Simulation summary

We ran DFT-r2SCAN on RuTa$_3$ (space group P4/mmm, No. 123) and found that its volume per atom is 17 Å³/atom.
Measurements on unstrained In2O3 (R-3c) find a volume of 12.61 Å³/atom (diffraction). We ran DFT-PBEsol on indium oxide (space group C2/m, No. 12) (uniaxial strain ε = -3% along [100]) and found that its volume per atom is 12 Å³/atom.
When AuScO$_2$ (space group P6$_3$/mmc, No. 194) is calculated with DFT-HSE06, the volume per atom is 14 Å³/atom.
When MgHg2Cd2S5 (space group Imm2) is calculated with r2SCAN+SOC, the volume per atom is 25 Å³/atom.
Experimentally, AgAlO2 (P63/mmc) has a volume of 11.09 Å³/atom (diffraction). When AgAlO2 (space group P63/mmc) is calculated with MACE-MPA-0 (machine-learned potential), the volume per atom is 12 Å³/atom.
When ZrHfCa$_2$Sb$_2$P$_2$ (space group P2/m, No. 10) is calculated with PET-MAD-S 1.6 (machine-learned potential), the volume per atom is 25 Å³/atom.
Experimentally, Bi2Pd (I4/mmm) has a volume of 24.46 Å³/atom (diffraction). When Bi2Pd (space group I4/mmm) is calculated with LAK, the volume per atom is 28 Å³/atom.
We ran DFT-r2SCAN on SiGe (space group P6$_3$mc, No. 186) and found that its volume per atom is 21 Å³/atom.
Experimentally, Sc (P63/mmc) has a volume of 25.00 Å³/atom (diffraction). When hcp scandium (space group P6$_3$/mmc, No. 194) is calculated with DFT (LDA), the volume per atom is 23 Å³/atom.
We ran DFT (LDA) on Na$_2$AsPS$_4$ (space group P1, No. 1) and found that its volume per atom is 21 Å³/atom.
When HfZrCo2As2 (space group P-4m2) is calculated with PBEsol+U, the volume per atom is 16 Å³/atom.
We ran DFT-PBEsol on LaAuGa2 (space group R-3m) and found that its volume per atom is 21 Å³/atom.
When AgYP (space group P-6m2, No. 187) is calculated with DFT (LDA), the volume per atom is 19 Å³/atom.
We ran PET-OMAD-S (machine-learned potential) on ZrY$_2$P$_3$ (space group I4/mmm, No. 139) and found that its volume per atom is 20 Å³/atom.
We ran PET-OMat-S (machine-learned potential) on SnIn$_5$Mg$_2$Ni$_4$ (space group P-42m, No. 111) and found that its volume per atom is 20 Å³/atom.
Measurements on MoSi2 (I4/mmm) find a volume of 13.42 Å³/atom (diffraction). We ran PET-OMAD-S (machine-learned potential) on molybdenum disilicide (space group Cmcm, No. 63) and found that its volume per atom is 13 Å³/atom.
We ran PET-OMat-S (machine-learned potential) on Ru$_2$MoSi (space group P4/mmm, No. 123) and found that its volume per atom is 14 Å³/atom.
When ZnSrSb (space group C2/m, No. 12) is calculated with DFT-HSE06, the volume per atom is 30 Å³/atom.
We ran r2SCAN+D3(BJ) on V6PtMg (space group Pm-3) and found that its volume per atom is 14 Å³/atom.
We ran DFT-r2SCAN on Lu$_4$S$_4$TeSe (space group C2/m, No. 12) and found that its volume per atom is 27 Å³/atom.
Experiment gives MgS (Fm-3m) a volume of 17.61 Å³/atom (diffraction). When wurtzite MgS (space group P63mc) is calculated with DFT-PBEsol, the volume per atom is 23 Å³/atom.
When PtV (P4/mmm) is measured, the volume is 14.08 Å³/atom (diffraction). When PtV (space group P4/mmm, No. 123) is calculated with DFT-HSE06, the volume per atom is 14 Å³/atom.
When MoTaS$_3$Se (space group P3m1, No. 156) is calculated with DFT (LDA), the volume per atom is 18 Å³/atom.
When PdPtNi2GeSi (space group P4mm) (-2.4% uniaxial strain along [110]) is calculated with r2SCAN+rVV10, the volume per atom is 13 Å³/atom.
When Lu2Se3 (space group R-3c) is calculated with DFT-PBEsol, the volume per atom is 26 Å³/atom.
We ran DFT (LDA) on CuAg$_2$SbTe$_4$ (space group I-42m, No. 121) (uniaxial strain ε = +2% along [100]) and found that its volume per atom is 30 Å³/atom.
When Sn2Mn2S3Te (space group Pm) is calculated with DFT-PBEsol, the volume per atom is 24 Å³/atom.
When ZrRb$_2$ClI$_5$ (space group I4mm, No. 107) is calculated with DFT-PBEsol, the volume per atom is 40 Å³/atom.
We ran r2SCAN-L on Cd$_3$MgSeTe$_3$ (space group Cm, No. 8) and found that its volume per atom is 33 Å³/atom.
When defect stannite zinc gallium selenide (space group I-42m, No. 121) is calculated with DFT-HSE06, the volume per atom is 24 Å³/atom.
When Zn$_2$CdS$_3$ (space group P3m1, No. 156) (+1.6% (11-20) biaxial strain) is calculated with PET-OMAD-S (machine-learned potential), the volume per atom is 21 Å³/atom.
When Ga$_2$Y$_2$Se (space group R-3m, No. 166) is calculated with DFT-r2SCAN, the volume per atom is 22 Å³/atom.